Computed values

VMnZn [I4mm] | SCAN+rVV10 | density of states within about 0.2 eV of the Fermi energy: 0.549 states/eV per atom | mean carrier speed at the Fermi energy: 1.708 10⁵ m/s
rhombohedral Al2 As2 In3 P3 [No. 160] | PET-MAD-S 1.6 (machine-learned potential) | atomic volume: 24.6 Å^3/atom
monoclinic Cr1 La2 Mo1 O8 [No. 5], +1% [001] uniaxial strain | HSE06 | maximum local spin moment: 1.665 μ_B
tetragonal C1 N2 Zr4 [No. 119] | SOGGA | density of states within about 0.2 eV of the Fermi energy: 0.601 states/eV per atom
tetragonal Hf1 Ni6 Sb1 [No. 123] | PET-OMat-S (machine-learned potential) | lowest zone-centre optic mode frequency (negative when imaginary): 105.7 cm⁻¹
tetragonal La1 Mg3 Y2 [No. 123] | MACE-MPA-0 (machine-learned potential) (remark: without LO-TO splitting) | highest optical phonon frequency at Γ: 206 cm⁻¹
orthorhombic Au1 Cs1 Mg1 Se2 [No. 67] | PBE0 | calculated band gap: 3.76 eV
hexagonal Ag1 O2 Y1 [No. 194] | LDA+U | calculated band gap: 2.74 eV
monoclinic Br3 Cd2 Cl3 [No. 5], at a pressure of 1 GPa | PBEsol | calculated minimum direct energy gap: 2.463 eV
orthorhombic Mg3 Mo1 P4 [No. 31], +1% [100] uniaxial strain | r2SCAN (remark: without LO-TO splitting) | highest optical phonon frequency at Γ: 426 cm⁻¹
Ni3WB4 [Cm] | PET-OMat-S (machine-learned potential) | polycrystalline transverse sound velocity: 3.187 km s⁻¹ | Debye temperature from elastic constants: 513.9 K
monoclinic As2 Ca1 O1 S3 [No. 8] | SevenNet-l3i5 (machine-learned potential) | lowest zone-centre optic mode frequency (negative when imaginary): -108.5 cm⁻¹
hexagonal As1 Ti1 [No. 187] | HSE06 | density of states within about 0.2 eV of the Fermi energy: 0.207 states/eV per atom | spin polarization near the Fermi level: 18.24 % | maximum local spin moment: 0.716 μ_B
tetragonal Cs1 F1 H2 Sr1 [No. 123], +1% (001) biaxial strain | HSE06+BSE | refractive index n at 589 nm with electron-hole interaction: 1.931
Cs2As2TeSSe4 [P1] | r2SCAN-L (remark: doubtful: it includes the strain energy of another functional's geometry) | ΔHf: -0.48 eV/atom
ScAg2Ga [P4/mmm], on the lattice of ScPd2Ga | HSE06 (remark: doubtful: the k-mesh, or the interpolation on it, may be too coarse) | density of states within about 0.2 eV of the Fermi energy: 0.364 states/eV per atom | mean carrier speed at the Fermi energy: 5.878 10⁵ m/s
alpha-PbO2-type SiO2 | DD-RSH-CAM | calculated band gap: 9.93 eV; vs lab value: SiO2 (amorphous, fused silica): band gap 9.0 eV (298 K)
Sr2GaSbO6 [I4/m] | HSE06 | calculated band gap: 3.23 eV; vs lab value: band gap 3.52 eV (powder, 295 K, diffuse reflectance)
TiTa2Ru5Al2 [P4/mmm] | r2SCAN | atomic volume: 14.6 Å^3/atom
cubic Al1 Cu1 Rh2 [No. 225] | HSE06 | ΔHf: -0.68 eV/atom
B7AlN8 [P3m1] | HLE17 | calculated minimum direct energy gap: 5.410 eV
triclinic La3 Lu1 S4 Se1 Te1 [No. 1] | PET-OMAD-S (machine-learned potential) | atomic volume: 31.9 Å^3/atom
monoclinic Cl4 La4 S1 Se3 [No. 6], +1.2% (001) biaxial strain | PBEsol (remark: doubtful) | one-third of the trace of the high-frequency dielectric tensor: 7.050 | orientationally averaged refractive index in the long-wavelength limit: 2.655
orthorhombic Mo5 Ti1 [No. 65] | HSE06 | atomic volume: 15.4 Å^3/atom
tetragonal Ag1 Cr1 Ni2 [No. 123] | r2SCAN | ΔHf: 0.28 eV/atom
tetragonal Cu1 Pd1 Zn2 [No. 123] | HSE06 | atomic volume: 13.7 Å^3/atom
RuAl2 [Fddd], -0.75% uniaxial strain along [010] | r2SCAN | atomic volume: 13.7 Å^3/atom
trigonal Al1 B2 P3 [No. 156], -1.5% [0001] uniaxial strain | HSE06 | calculated band gap: 0.98 eV
rhombohedral As2 In5 Sb3 [No. 160] | HSE06 | ΔHf: -0.25 eV/atom
GaAl2P2As [I-4m2] | LDA | calculated band gap: 1.41 eV
cubic CsPbCl3 [Pm-3m] | PBEsol (remark: without LO-TO splitting) | highest optical phonon frequency at Γ: 137 cm⁻¹
cubic F1 Rb3 Se1 [No. 221] | HSE06 | atomic volume: 31.7 Å^3/atom